Calculated properties

Q: What does r2SCAN meta-GGA give for Nb2 O5 (P1)?
A: The high-frequency dielectric constant is 4.60, the lowest optical phonon frequency is 50 1/cm, the ω$_{max}$(Γ) with LO–TO splitting is 1013 1/cm, the highest principal index of refraction is 2.19 and the max. principal BEC of Nb is 9.98 e.

Q: What does RPBE against the same structure give for Cu1 Te1 (F-43m) (compare: structure)?
A: The ΔE (RPBE) relative to the lower-lying structure in the trial report is 55 meV atom⁻¹.

Q: What does phonons alone in r2SCAN, at 300 K give for Hf1 P2 Sc1 (R-3m)?
A: The electron MFP at room temperature from r²SCAN is 7.8 nm.

Task: estimate the r2SCAN meta-GGA result for Au1 Na2 (Cmcm).
Answer: enthalpy of formation -0.10 eV per atom

Task: estimate the r2SCAN+rVV10 result for Li$_{4}$Al$_{3}$Si$_{3}$O$_{12}$Br sodalite (remark: without LO-TO splitting).
Answer: maximum zone-center phonon frequency (no LO-TO splitting) 1044 1/cm

Task: estimate the DFT (PBEsol) result for Ca3 Lu1 Pd4 (Im-3m).
Answer: PBEsol orientation-averaged coefficient of linear thermal expansion α at room temperature in the full quasiharmonic approximation 19.6 10⁻⁶/K and proportion of the expansion from γ > 0 modes offset by γ < 0 modes at room temperature in PBEsol 0.0 %

Task: estimate the r2SCAN meta-GGA result for Cu2 Ni1 Sn1 (F-43m).
Answer: net magnetic moment μ 0.00 μ_B/atom

Task: estimate the optB86b-vdW result for F2 Hg1 Tl2 (I4/mmm).
Answer: enthalpy of formation -1.41 eV per atom

Q: What does r2SCAN meta-GGA give for As4 Cd1 Zn1 (F222)?
A: The r2SCAN high-frequency relative permittivity is 13.40.

Q: What does G0W0 from r2SCAN give for Cd2 O6 Te1 Zn1 (P2$_{1}$/c)?
A: The computed direct–fundamental quasiparticle gap difference (G₀W₀, electron–hole interaction neglected) is 0.00 eV.

Task: estimate the GW (G0W0 from r2SCAN) result for Ca1 La1 Na1 Te3 (Imm2).
Answer: computed E$_{g}$ 2.51 eV

Task: estimate the r2SCAN meta-GGA result for alpha-Sr$_{3}$(PO$_{4}$)$_{2}$ (R-3m).
Answer: cell volume per atom 12.8 Å^3/atom
When Sr3(PO4)2 (R-3m) is measured, the volume is 12.69 Å³/atom (diffraction).

Task: estimate the HSE06 hybrid DFT result for Ac1 B1 O3 (P6$_{3}$mc).
Answer: computed E$_{g}$ 6.00 eV

Task: estimate the r2SCAN+rVV10 result for Ba2 S4 Ti1 (Pnma).
Answer: wavenumber of the lowest optical phonon at the Γ point 33 1/cm and ω$_{max}$(Γ) with LO–TO splitting 505 1/cm

Q: What does PET-MAD, anharmonic (SCPH), static frequency at 300 K, on a structure that the potential relaxed and DFT didn't give for B1 O4 Rb1 Si1 (F-43m) (temperature: 300)?
A: The lowest static optical phonon frequency at Γ (SCPH, ML potential, 300 K) is 100 1/cm.

Task: estimate the r2SCAN meta-GGA result for Ag1 B1 Li2 (P-3m1).
Answer: density ρ 3.95 g/cm3, decomposition energy (negative if stable) 71 meV atom⁻¹, cohesive energy 3.19 eV per atom and D(E$_{F}$) 0.23 per eV per atom

Task: estimate the DFT (PBEsol) result for Al2 Ba1 Pt2 (I4/mmm).
Answer: enthalpy of formation -0.89 eV per atom

Task: estimate the r2SCAN+rVV10 result for Au3 La1 (P6$_{3}$/mmc).
Answer: enthalpy of formation -0.71 eV per atom

Q: What does r2SCAN+rVV10 give for Ba1 I4 Sn1 (P2/c)?
A: The G is 7.4 GPa and the modulus of elasticity is 19.9 GPa.

Task: estimate the HSE06 hybrid DFT result for Ba1 Hg1 O2 (P6$_{3}$/mmc).
Answer: enthalpy of formation -1.64 eV per atom

Task: estimate the r2SCAN with independent particles and HSE06's gap, where absorption reaches 1 per μm result for PdIBr (P21/c) (gap: HSE06, wavelength: 589, thickness: 500).
Answer: optical absorption edge taken at α = 1 μm⁻¹ 1.47 eV

Task: estimate the the Bethe-Salpeter equation (on r2SCAN's bands) result for Cl6 Cs2 In1 Na1 (Fm-3m).
Answer: BSE-calculated electron–hole binding energy of the lowest-lying spin-singlet exciton 1.074 eV, energy offset ΔE of the lowest optically bright exciton from the lowest singlet state 383 meV, energy of the first non-dark singlet exciton relative to the lowest singlet 383 meV, total oscillator strength f$_{tot}$ of the first bright exciton 1.61 per nm³, f$_{osc}$ (first bright exciton, optimal polarization) 1.6 per nm³ and ΔE$_{ST}$ 195.1 meV

Q: What does r2SCAN+rVV10, averaged at 300 K give for Ag3 K1 Se2 (C2/m)?
A: The direction-averaged hole mass is 0.75 m₀.

Task: estimate the r2SCAN meta-GGA result for H1 Li1 O2 Pb1 (Pmn2$_{1}$).
Answer: cell volume per atom 12.3 Å^3/atom